First-principles data

formula & space group & system & method & remark & result & experimental value \\
\hline
Li2Ba2Cd3Sn3 & Cm, monoclinic & -0.75% isotropic strain within the (100) plane & PBEsol & doubtful: the k-mesh, or the interpolation on it, may be too coarse & lattice constant a 12.91 Å; lattice constant b 4.727 Å; lattice constant c 9.394 Å; density 6.117 g/cm³; mean distance to the nearest neighbour 2.903 Å; shortest distance from Sn to its first shell of neighbours 2.689 Å & - \\
CuPt-ordered InGaAs2 & - & - & LDA & - & formation energy -0.24 eV per atom & - \\
Ru2IrNiSi8 & P2/m, monoclinic & +0.5% isotropic strain within the (001) plane & r2SCAN & - & longest distance from Si to its first shell of neighbours 2.957 Å; strain normal to the (001) plane -0.669 % & - \\
tetragonal PbTiO3 & P4mm, tetragonal & -0.5% isotropic strain within the (001) plane & PBE0 & - & computed band gap 3.94 eV & - \\
Na6PBi & P-6m2, hexagonal & +1.5% isotropic strain within the (0001) plane & PET-OMAD-S (machine-learned potential) & without LO-TO splitting & highest zone-center phonon frequency 213 cm⁻¹ & - \\
HfZrS4 & P2_1/m, monoclinic & - & PBE & - & volume 20.4 Å³ per atom & - \\
LaY & P-6m2, hexagonal & - & PET-MAD-S 1.6 (machine-learned potential) & without LO-TO splitting & highest zone-center phonon frequency 100 cm⁻¹ & - \\
Co2AgCu2 & C2/m & - & WC & - & density of states within about 0.2 eV of the Fermi level 0.945 states/eV per atom; spin polarisation near the Fermi level -66.30 %; largest spin moment on one atom 1.649 μB & - \\
TiWN2 & P-6m2 & - & r2SCAN & - & volume 10.0 Å³ per atom & - \\
YCl & - & isolated sheet & WC & - & work function 4.56 eV & - \\
HfSi2N4 & Cc, monoclinic & under an applied pressure of 4 GPa & HSE06@PBE & - & computed band gap 3.23 eV & - \\
La2ScRuO6 & P4/mmm, tetragonal & - & SevenNet-l3i5 (machine-learned potential) & - & volume 13.1 Å³ per atom & - \\
TaNbN2 & P2/m, monoclinic & - & PET-OMat-S (machine-learned potential) & - & formation energy -0.94 eV per atom & - \\
ThPb2 & P4/nmm & - & PET-OMat-S (machine-learned potential) & - & volume 31.5 Å³ per atom & - \\
I-AuBr & I41/amd & +1.5% biaxial strain in the (001) plane & PBE+D3(BJ) & - & hole mass (harmonic mean over directions) 0.447 m_e; energy relative to the unstrained cell 0.703 meV/atom; mean in-plane stress, positive in tension 0.304 GPa & - \\
BiAs & P6_3/mmc, hexagonal & - & HSEsol & - & computed band gap 0.00 eV & - \\
Bi3SbTe6 & - & isolated sheet, uniaxial strain εxx = -1.2%, x ∥ shortest lattice vector & HSE06@PBE & - & ionization potential 5.47 eV & - \\
Ag2Se & Fm-3m & -1.2% biaxial strain in the (001) plane & r2SCAN & - & volume 21.7 Å³ per atom & unstrained Ag2Se (P212121): volume 19.86 Å³/atom (290 K, diffraction) \\
Ti3WSi8 & Amm2, orthorhombic & +2% axial strain along [100] at fixed cross-section & PET-OMAD-S (machine-learned potential) & - & energy relative to the unstrained cell 4.331 meV/atom; uniaxial stress, positive in tension 4.886 GPa & - \\
PbAl2SnO6 & I-42m, tetragonal & under an applied pressure of 10 GPa & PBE & - & computed smallest direct gap 1.256 eV & - \\
B1 CaO & - & under an applied pressure of 0.5 GPa & HSE06+D3(BJ) & - & computed band gap 5.34 eV & CaO (Fm-3m) at ambient pressure: band gap 7.0 eV \\
perovskite BaSnO3 & - & - & PBE & - & bulk modulus 136 GPa & bulk modulus 145.87 GPa (cubic, ceramic, 298 K, about 95% dense, derived from measured E and G) \\
ThCr2Si2-type SrPd2Sb2 & I4/mmm, tetragonal & +1.5% isotropic strain within the (001) plane & PBE & - & computed band gap 0.00 eV & unstrained SrPd2Sb2 (I4/mmm): band gap 0 eV (a metal, no gap) \\
V3S4 & P6_3/m, hexagonal & - & CHGNet 0.3.0 (machine-learned potential) & - & volume 16.6 Å³ per atom & volume 16.91 Å³/atom (170 K, diffraction) \\